Compound; Symmetry; System; Functional; Remark; Result; expt.
hexagonal magnesium selenide; P63mc; at the lattice parameters of MgS; PBE; -; "softest optical mode frequency at q = 0 (negative if unstable) 28.18 1/cm; direction-averaged optical dielectric constant 4.673"; unstrained MgSe (rock-salt, Fm-3m): electronic permittivity = 5.95
orthorhombic Al2 Mo3 Nb3; Pmm2; uniaxial [100] strain of +1.6%; PET-MAD-S 1.6 (machine-learned potential); -; atomic volume 16.4 Å³/atom; -
cubic Fe3 Sn1; Fm-3m; non-spin-polarized; PBEsol; -; "lattice parameter a 5.827 angstrom; density ρ 9.607 g cm⁻³; average nearest-neighbor distance ⟨dNN⟩ 2.523 angstrom"; -
tetragonal Mg1 O2 Zn1; P4/mmm; (001)-plane biaxial strain: +3%; rigid-ion Morse (force field); -; "E_strained − E_unstrained 15.13 meV per atom; average in-plane stress (tensile positive) 8.006 GPa"; -
hexagonal Ge1 Ir1 Pd1; P-62m; -; PBE; -; atomic volume 15.4 Å³/atom; -
monoclinic Fe2 Mn1 Ni3; P2/m; -; PBEsol; doubtful: it includes the strain energy of another functional's geometry; formation energy 0.02 eV atom⁻¹; -
trigonal Ga1 In3 S1 Se3; P3m1; (0001)-plane biaxial strain: +1.6%; PBE+D3(BJ); without LO-TO splitting; top zone-centre optical mode 267 1/cm; -
β-tin Si; I41/amd; -; PBE; -; atomic volume 15.3 Å³/atom; Si (Fd-3m): volume = 20.02 Å³/atom (diffraction)
NbMn2 Laves phase; -; -; TPSS; -; magnetic moment per atom 0.37 μB per atom; -
trigonal Se7 Te1 W4; P3m1; under biaxial strain of -4.5% in the (0001) plane, other dimensions fixed; PBE+D3(BJ); -; effective mass of electrons 0.34 m0; -
orthorhombic Co7 Lu1 O12; Immm; -; PBE+U; -; formation energy -1.59 eV atom⁻¹; -
orthorhombic Hg1 S1 Se1 Zn1; Pmm2; -; LDA; -; formation energy -0.50 eV atom⁻¹; -
orthorhombic As1 Ga4 P2 Sb1; Pmm2; at the lattice parameters of In4P2AsSb; PBEsol; -; "average nearest-neighbor distance ⟨dNN⟩ 2.605 angstrom; avg. NN distance at the Ga site (4 neighbors) 2.640 angstrom"; -
Ga8Se5S3; Pm; -; PBE+D3(BJ); -; formation energy -0.62 eV atom⁻¹; -
orthorhombic Ge5 Sn7; Pmm2; -; r²SCAN; -; density of electronic states g(E) within roughly 0.4 eV on either side of the Fermi level 0.070 states/eV per atom; -
epsilon-Ag3Sn; Pmmn; +0.8% biaxial strain in the (010) plane; CHGNet 0.3.0 (machine-learned potential); -; atomic volume 19.6 Å³/atom; unstrained Ag3Sn (Pmmn): volume = 18.49 Å³/atom (diffraction)
orthorhombic Mo1 Ti1; Cmmm; -; PBEsol; -; "density of electronic states g(E) within roughly 0.2 eV on either side of the Fermi level 1.136 states/eV per atom; mean Fermi velocity ⟨vF⟩ 4.678 10⁵ m/s"; -
tetragonal Li1 Lu1 O2; I41/amd; -; SevenNet-0+D3(BJ) (machine-learned potential); -; formation energy -3.16 eV atom⁻¹; -
wurtzite magnesium telluride; -; (0001)-plane biaxial strain: -1%; GW (G₀W₀@PBE); -; computed direct gap Eg,dir 3.609 eV; unstrained MgTe (β, wurtzite, P63mc): band gap = 3.49 eV (direct)
trigonal Al1 Ga2 N3; P3m1; -; PET-OMat-S (machine-learned potential); -; "elastic tensor component C44 98.67 GPa; polycrystalline Poisson's ratio ν (Hill average) 0.235; Vickers hardness predicted by an empirical model 17.04 GPa; vL (polycrystal) 8.017 km/s; polycrystalline shear wave velocity 4.719 km/s; Debye temperature (elastic) 692.2 K"; -
orthorhombic Hf1 Mo1 S5; Pmn21; at the lattice parameters of TiMoS5; PBEsol; -; density of electronic states g(E) within roughly 0.4 eV on either side of the Fermi level 0.460 states/eV per atom; -
platinum dioxide; -; atomically thin sheet; optB88-vdW; -; in-plane ⟨Y2D⟩ 131.5 N/m; -
orthorhombic B3 N4 Sc1; Imm2; under 3 GPa pressure; rev-vdW-DF2; -; atomic volume 9.7 Å³/atom; -
monoclinic Al1 In1 N3 Sc1; Cm; at the lattice parameters of InGaAlN3; PBE; -; "average nearest-neighbor distance ⟨dNN⟩ 1.955 angstrom; avg. NN distance at the Sc site (4 neighbors) 2.044 angstrom"; -